Computed values

crystal; symmetry; case; experiment; theory; result
RbIO3; Pmn21; (100) surface, 12.6 Å film; bulk RbIO3 (R3m): band gap 4.0 eV (powder); DFT (r2SCAN); calculated direct gap E_g,dir 3.622 eV
Cu₂NiSr; R3m, no. 160; neutral nickel-site vacancy (V(Ni)), 32-atom cell, from the pure elements; -; DFT-PBEsol; formation energy E_f 0.6 eV